With OFR2, we obtain for Li2WF6 (space group #162) (P-31m-ordered, unlike-pair fraction 33%) a computed band gap of 0.00 eV.
Calculations on CaMoO4 (space group #88) (at 16 gigapascals) with r2SCAN meta-GGA yield a lattice constant a of 5.038 Å, a lattice constant c of 10.74 Å, a density of 4.875 g/cm³ and a mean distance to the nearest neighbour of 1.861 Å. In experiments on CaMoO4 (I41/a) at ambient pressure, a = 5.23, c = 11.44 Å. In experiments on CaMoO4 (tetragonal, I41/a) at ambient pressure, the density is 4.255 g/cm³ (X-ray density).
With PET-OMAD-S (machine-learned potential), we obtain for Mg2Cd5STe6 (space group #8) (uniaxial [010] strain of -2%) a volume of 32.1 Å³ per atom.
Calculations on Li2BeSiTe4 (space group #42) with DFT-LDA (remark: doubtful: it includes the strain energy of another functional's geometry) yield an energy relative to the I-4 order of 47.99 meV/atom.
Calculations on KReBr6 (space group #148) with PET-OMat-S (machine-learned potential) yield a lowest optical phonon at the zone centre (negative if imaginary) of 26.02 cm⁻¹.
Calculations on C56H62Ge2 (space group #2) with HSE06+D3(BJ) yield a computed smallest direct gap of 1.895 eV.
Calculations on Cd3SSe2 (space group #156) with DFT-LDA yield a hole mass (harmonic mean over directions) of 0.195 m_e.
Calculations on KGaPbS4 (space group #82) with HSE06 hybrid DFT yield a computed band gap of 2.75 eV.
Calculations on Mg3VO4 (space group Cmmm) with DFT (PBEsol) yield a shear modulus (Hill average) of 121.8 GPa, a Young's modulus (Hill average) of 295.5 GPa, a Poisson's ratio (Hill average) of 0.213, a longitudinal speed of sound in a polycrystal of 8.954 km/s, a transverse speed of sound in a polycrystal of 5.406 km/s and an elastic Debye temperature of 844.4 K.
With HSEsol, we obtain for TiSOCl6 (space group P-1) (at 3 GPa) a computed band gap of 3.36 eV.
Calculations on CTe2 (space group #60) with BEEF-vdW yield a volume of 46.2 Å³ per atom.
Calculations on TaTi3V6W2 (space group #166) (R-3m-ordered, unlike-pair fraction 50%) with HSE06 hybrid DFT (remark: doubtful: it includes the strain energy of another functional's geometry) yield an energy relative to the R3m order of -0.179 meV/atom.
Calculations on NaAlW2O8 (space group #164) with DFT (PBEsol) (remark: doubtful: two programs disagree under PBEsol) yield an extinction coefficient at 193 nm of 0.777.
Calculations on BaSiN2O8 (space group #12) with DFT (PBEsol) yield a formation energy of -1.18 eV per atom.
With r2SCAN+SOC, we obtain for Pd2Ga (space group #12) a computed band gap of 0.00 eV.
With HSE06 hybrid DFT, we obtain for NiAs-type VS (space group #194) a volume of 12.9 Å³ per atom. In the lab, it shows a volume of 14.21 Å³/atom (diffraction).
With DFT (PBEsol), we obtain for Rb2KCu3As2 (space group #166) a transverse speed of sound in a polycrystal of 1.415 km/s and an elastic Debye temperature of 160.2 K.
Calculations on In6S4Se2Te3 (space group #8) with rev-vdW-DF2 yield a formation energy of -0.44 eV per atom.
With PET-OMat-S (machine-learned potential), we obtain for TaMn2Ga (space group P4/mmm) a shear modulus (Hill average) of 91.34 GPa, a Young's modulus (Hill average) of 234.2 GPa, an elastic constant C11 of 303.3 GPa, an elastic constant C12 of 109.9 GPa, an elastic constant C13 of 136.3 GPa and an elastic constant C33 of 244.1 GPa.
Calculations on Na4SeO5 (space group #79) (with the lattice vectors of Na4TeO5) with HSE06+BSE yield a binding energy of the lowest direct exciton of 2.250 eV and an energy of the lowest bright exciton of 2.516 eV.
With DFT-LDA, we obtain for Hf2PtNiSi2 (space group R3m) a formation energy of -0.95 eV per atom.
With DFT (PBEsol), we obtain for HgMg3S2Te2 (space group R3m) (remark: doubtful: the gap is so narrow that the bands may be inverted) a hole mass (harmonic mean over directions) of 0.147 m_e.
Calculations on ordered NaBr0.5I0.5 (space group #74) with HSEsol yield a volume of 29.2 Å³ per atom.
With PET-OMat-S (machine-learned potential), we obtain for Ba3Pb2Ge2 (space group #71) a lowest optical phonon at the zone centre (negative if imaginary) of 20.32 cm⁻¹.
With DFT (PBEsol), we obtain for AlB3As4 (space group #160) a density of states within about 0.2 eV of the Fermi level of 0.087 states/eV per atom.
Calculations on Hg3SSe2 (space group #156) (+2% uniaxial deformation along [0001], cell otherwise fixed) with r2SCAN meta-GGA yield an energy relative to the unstrained cell of 2.873 meV/atom and a uniaxial stress, positive in tension of 1.641 GPa.
With SevenNet-l3i5+D3(BJ) (machine-learned potential), we obtain for Sr3Bi2S4Te2 (space group #166) an elastic constant C44 of 28.41 GPa and a Poisson's ratio (Hill average) of 0.287.
Calculations on Eu2Zn7Al (space group #115) (uniaxial [110] strain of +2%) with AM05+U yield a spin polarisation near the Fermi level of 1.78 % and a largest spin moment on one atom of 6.739 μB.
Calculations on Pt2PdNi3 (space group #10) (with the lattice vectors of Co2PdNi3) with DFT (PBEsol) yield a mean distance to the nearest neighbour of 2.489 Å and a mean distance from the Pt site to its 12 nearest neighbours of 2.512 Å.
Calculations on MnFe2Ni (space group P4/mmm) (+1.6% biaxial strain in the (001) plane, other dimensions held) with HSE06 hybrid DFT yield a magnetic moment of 2.45 μB per atom.
With HSE06 hybrid DFT, we obtain for ordered Ga0.75Al0.25P0.5Sb0.25As0.25 (space group #1) (at 4 gigapascals) a computed smallest direct gap of 1.132 eV.
Calculations on TaPt6Pb (space group #38) ((100)-plane biaxial strain: +1%) with EAM (force field) (remark: doubtful: it relaxed to a cell whose proportions differ from the given one's by over 8%) yield a mean in-plane stress, positive in tension of 0.488 GPa.